DFT results

Task: estimate the r2SCAN result for Y₂Cr₂C₃ [C2/m, no. 12].
Answer: mean atoms-in-molecules (AIM) charge on Y 1.69 e, mean atoms-in-molecules (AIM) charge on Cr 0.99 e and mean atoms-in-molecules (AIM) charge on C -1.79 e

Task: estimate the r2SCAN+rVV10 shifted to the HSE06 gap result for Rb₄H₂ClF [P2/m, no. 10].
Answer: direct absorption onset at α = 1 μm⁻¹ 4.93 eV, computed blueshift of the absorption onset from the bandgap 0.68 eV, direct absorption onset at α = 10 μm⁻¹ 5.07 eV, α_direct at λ = 589 nm 0.00 per μm and ideal solar conversion efficiency of a 0.5 micron thick PV cell without phonon-assisted absorption 0.0 %

Task: estimate the r2SCAN result for LiY₄Se₅ [I4/m, no. 87].
Answer: unscreened plasma frequency 4.26 eV, r.m.s. Fermi speed 7.29 ×10⁵ m/s, resistivity–mean free path product (ρλ) 20.4 ×10⁻¹⁶ Ω m², ωp,min 3.65 eV, maximum plasma frequency 5.27 eV and product of resistivity and electron mean free path along the most favourable axis 13.5 ×10⁻¹⁶ Ω m²

Q: What does r2SCAN shifted to the HSE06 gap give for KBi₃O₄Br₂ [Amm2, no. 38]?
A: The direct absorption onset at α = 1 μm⁻¹ is 3.80 eV, the computed blueshift of the absorption onset from the bandgap is 0.52 eV, the direct absorption onset at α = 10 μm⁻¹ is 4.18 eV, the α_direct at λ = 589 nm is 0.00 per μm and the ideal solar conversion efficiency of a 0.5 micron thick PV cell without phonon-assisted absorption is 0.2 %.

Q: What does r2SCAN give for VWPd₆ [P6̄m2, no. 187]?
A: The elastic modulus c11 is 342 GPa, the elastic modulus c12 is 152 GPa, the elastic modulus c13 is 134 GPa, the elastic modulus c33 is 367 GPa and the elastic modulus c44 is 58.0 GPa.

Task: estimate the r2SCAN result for Sr2PdSn3 [Cm].
Answer: average interband ε₂ between 800 and 2500 nm 29

Q: What does r2SCAN give for YSiO₂N [Cmcm, no. 63]?
A: The atomic volume is 12.9 Å³/atom.
Measurements on YSiO2N (Cmcm) find a volume of 12.95 Å³/atom (diffraction).

Q: What does r2SCAN give for Pt₅ZnGe [P4/mmm, no. 123]?
A: The mean Bader basin volume V_Bader of Pt is 17.7 Å^3, the mean Bader basin volume V_Bader of Zn is 9.9 Å^3 and the mean Bader basin volume V_Bader of Ge is 11.2 Å^3.